Formula  Symmetry  System  experiment  Functional  Remark  Result
orthorhombic CuGaS2  Amm2, orthorhombic  -  -  SevenNet-0+D3(BJ) (machine-learned potential)  -  ΔEf -0.57 eV atom⁻¹
tetragonal Pb2CuIn  P4/mmm, tetragonal  -  -  PBEsol  -  bulk modulus 57 GPa
orthorhombic TaW2ReSe8  Pmm2, orthorhombic  -  -  PBE  -  electronic DOS in a window of about ±0.4 eV centered on the Fermi energy 0.366 states/eV per atom
monoclinic Ta6O13  C2/m, monoclinic  (001) plane strained biaxially by +2.4%  -  SevenNet-0 (machine-learned potential)  -  atomic volume 14.0 A^3/atom
orthorhombic Pd2NiAg2Cu7  Pmm2, orthorhombic  -  -  MACE-MPA-0 (machine-learned potential)  without LO-TO splitting  ω_max(Γ) 218 1/cm
monoclinic HfWTi2Si4  Pm, monoclinic  under uniaxial strain of +2% in the [010] direction, other dimensions fixed  -  PBEsol  -  average distance from each atom to its closest neighbor 2.505 Å; shortest Si–X distance (X in the first shell) 2.421 Å; maximum first-shell bond length around silicon 2.811 Å
Cs  Im-3m  +3% biaxial strain in the (111) plane  -  PBE  -  electronic DOS in a window of about ±0.2 eV centered on the Fermi energy 1.262 states/eV per atom; mean Fermi velocity ⟨vF⟩ 5.578 10⁵ m/s; avg. in-plane stress (+ = tension) 0.085 GPa
GeSnMgO3  Pmm2  at 12 GPa  -  PBEsol  -  a 3.160 Å; cell parameter along the b axis 14.13 Å; unit-cell parameter c 3.194 Å; crystal density 6.139 g/cc; average distance from each atom to its closest neighbor 2.013 Å; mean distance between the germanium site and the 5 closest atoms 2.267 Å
monoclinic Ta2NbVO10  Pm, monoclinic  under uniaxial strain of +3% in the [100] direction, other dimensions fixed  -  PBE  -  E_strained − E_unstrained 6.114 meV atom⁻¹; σ (uniaxial, tension positive) 4.572 GPa
Ni  -  -  saturation moment per atom 0.604 μB (fcc)  LDA  -  net magnetization 0.60 μB per atom
simple cubic Ge  -  -  Ge (Fd-3m): volume 22.64 Å³/atom (298 K, diffraction)  PBEsol  -  atomic volume 19.0 A^3/atom
Al4P2AsSb  P-42m  -3.6% uniaxial strain along [110]  -  PBE  -  lowest zone-center optical phonon frequency (negative if imaginary) 84.40 1/cm
tetragonal Ti7C3N4  I4mm, tetragonal  pressure: 1.5 GPa  -  PBEsol  -  relative volume variation -0.517 %
HfNBr  -  sheet, +3% biaxial strain in its plane  -  PBE  -  E_strained − E_unstrained 23.38 meV atom⁻¹; average in-plane stress σ2D (+ tensile, − compressive) 4.912 N/m
hexagonal RbTlTe2  P63/mmc, hexagonal  -  -  PET-OMat-S (machine-learned potential)  -  atomic volume 39.1 A^3/atom
trigonal ordered Ga0.5Al0.5N  P3m1, trigonal  (0001) plane strained biaxially by -3.6%, remaining dimensions unchanged  -  PBE  -  average distance from each atom to its closest neighbor 1.880 Å; shortest Ga–X distance (X in the first shell) 1.900 Å; maximum first-shell bond length around gallium 1.948 Å
NaZn2In2  I4/mmm  -  -  PET-OMat-S (machine-learned potential)  -  lowest zone-center optical phonon frequency (negative if imaginary) 33.79 1/cm
klockmannite CuSe  P63/mmc, hexagonal  (0001) plane strained biaxially by +1%  unstrained CuSe (P63/mmc): volume 19.31 Å³/atom (diffraction)  PBEsol  -  atomic volume 19.8 A^3/atom
monoclinic ZrPtS4  P2/m, monoclinic  uniaxial strain ε = +2% along [001]  -  PBE+D3(BJ)  -  atomic volume 19.9 A^3/atom
Ga6N5P  Cm  +4.5% uniaxial strain along [010], other dimensions held  -  PBEsol  -  average distance from each atom to its closest neighbor 1.996 Å; shortest P–X distance (X in the first shell) 2.243 Å; maximum first-shell bond length around phosphorus 2.289 Å
ZrSnS4  P-3m1  -  -  GLLB-SC  -  calculated bandgap 1.73 eV
rhombohedral PbCdTe2  R3m, rhombohedral  -  -  LDA  -  calculated lowest direct band-gap energy E_dir 0.779 eV
tetragonal LiAuSb  P4/nmm, tetragonal  (100) plane strained biaxially by -3%  -  MACE-MPA-0 (machine-learned potential)  -  atomic volume 22.3 A^3/atom
orthorhombic Ta6V3Fe3C2  Imm2, orthorhombic  -  -  PBE  -  a 8.135 Å; cell parameter along the b axis 8.190 Å; unit-cell parameter c 11.54 Å